Simulation summary

With DFT-HSE06, we obtain for hexagonal SrCuAs(11-20) surface (P-6m2, #187) (10.4 Å film) a calculated E$_g$ (direct) of 0.751 eV. With GW (G₀W₀@PBE), we obtain for monoclinic Y$_2$Se$_3$(0 1 0) surface (C2/c, #15) (12.0 Å film) a calculated E$_g$ (direct) of 3.286 eV. With MS1, we obtain for monoclinic BiNbO$_4$(0 1 0) surface (C2/c, #15) (11.2 Å film) a calculated E$_g$ (direct) of 3.078 eV. In the lab, bulk BiNbO4 (P-1) shows a band gap of 3.36 eV (powder, diffuse reflectance). Calculations on tetragonal Ba$_4$PBiO(1 0 0) surface (I4mm, #107) (5.1 Å film) with DFT-HSE06 yield a calculated E$_g$ (direct) of 0.912 eV. With DFT-HSE06, we obtain for a (11-20) thin film of PbTe (about 11 Å thick, with Ge for the outermost Pb) a calculated E$_g$ (direct) of 0.368 eV. With HSE12, we obtain for trigonal Cs$_2$KI$_3$ (P-3m1, #164) a calculated E$_g$ (direct) of 5.118 eV. Calculations on the (010) surface of InGa3PAs3 (P1) (6.0 Å film) with DFT-HSE06 yield a calculated E$_g$ (direct) of 1.217 eV. Calculations on monoclinic PbZrO$_3$(0 1 0) surface (P2$_1$/c, #14) (11.1 Å film) with DFT-HSE06 yield a calculated E$_g$ (direct) of 3.919 eV.